DFT results

Calculations on anatase TiO2 (I41/amd) with vdW-DF-C09 yield a cell volume per atom of 11.4 Å3/atom. Experiment gives it a volume of 11.35 Å³/atom (298 K, diffraction).

Calculations on AlSiSbN4 (R3, #146) with PET-MAD-S 1.6 (machine-learned potential) yield a cell volume per atom of 16.7 Å3/atom.

Calculations on Ti2ZrMoO8 (P422, #89) with CHGNet 0.3.0 (machine-learned potential) yield a cell volume per atom of 10.7 Å3/atom.

With DFT (PBEsol), we obtain for LaCoZn3 (Pm-3m) (at 15 GPa) a cell volume per atom of 16.6 Å3/atom.

Calculations on NiHfSi2 (Cmcm, #63) with DFT (PBEsol) yield a cell volume per atom of 14.1 Å3/atom.

Calculations on NbTi3Si2 (Cmmm, #65) with DFT (PBEsol) yield a cell volume per atom of 15.3 Å3/atom.

With DFT (PBEsol), we obtain for ordered K0.5Na0.5CuS (Pnnm, #58) (remark: doubtful: it relaxed to a cell whose proportions differ from the given one's by over 8%) a cell volume per atom of 19.4 Å3/atom.

With DFT (PBEsol), we obtain for Nb2Zr2Ge3 (C2/m, #12) ((001) plane strained biaxially by +1.5%) a cell volume per atom of 18.4 Å3/atom.

With PET-OMat-S (machine-learned potential), we obtain for Ir5Rh3 (I-4m2, #119) a cell volume per atom of 14.3 Å3/atom.

With r2SCAN meta-GGA, we obtain for RuFeO4 (Imm2, #44) (remark: doubtful: the cell isn't fully relaxed) a cell volume per atom of 10.0 Å3/atom.

Calculations on YMnFeGe2 (I-4m2) (-0.75% biaxial strain in the (001) plane) with SevenNet-l3i5 (machine-learned potential) yield a cell volume per atom of 16.5 Å3/atom.

Calculations on AlAu2Zr (P63/mmc, #194) ((0001) plane strained biaxially by -1.6%) with EAM (force field) yield a cell volume per atom of 19.9 Å3/atom.

Calculations on Cd7Se6Te (R3m, #160) with Stillinger-Weber (force field) yield a cell volume per atom of 28.5 Å3/atom.

Calculations on HfSi3C2Ge2 (P-4m2, #115) with DFT (PBEsol) yield a cell volume per atom of 14.9 Å3/atom.

With HSE06 hybrid DFT, we obtain for ferroelectric orthorhombic HfO2 a cell volume per atom of 11.1 Å3/atom. As measured, HfO2 (P21/c) has a volume of 11.53 Å³/atom (diffraction).

With PET-OMAD-S (machine-learned potential), we obtain for 36H-SiC ([0001] axis strained uniaxially by +1.5%) a cell volume per atom of 10.5 Å3/atom. Measurements on unstrained SiC (P3m1) find a volume of 10.33 Å³/atom (diffraction).

With BEEF-vdW, we obtain for Ga2CuFe (P4/mmm, #123) ([001] axis strained uniaxially by +2.4%) a cell volume per atom of 13.4 Å3/atom.

Calculations on ordered SrCaMg0.5Cd0.5P2 (Cm, #8) ([100] axis strained uniaxially by -1%) with r2SCAN meta-GGA yield a cell volume per atom of 24.9 Å3/atom.

With HSE06 hybrid DFT, we obtain for ordered Sc0.25Al0.5Ga0.25N (Cmmm, #65) a cell volume per atom of 9.4 Å3/atom.

With DFT (PBEsol), we obtain for PtHfGe (P63mc, #186) a cell volume per atom of 17.3 Å3/atom.

With DFT (PBEsol), we obtain for GaTa2C MAX phase ([1-100] axis strained uniaxially by +0.75%) a cell volume per atom of 14.1 Å3/atom.

Calculations on NbMoVS6 (Cm, #8) with rev-vdW-DF2 yield a cell volume per atom of 17.8 Å3/atom.

Calculations on SnSrCu2Se4 (I-42m, #121) with HSE06 hybrid DFT yield a cell volume per atom of 25.5 Å3/atom.

With optB88-vdW, we obtain for CoW4P (P4/mcc, #124) a cell volume per atom of 14.2 Å3/atom.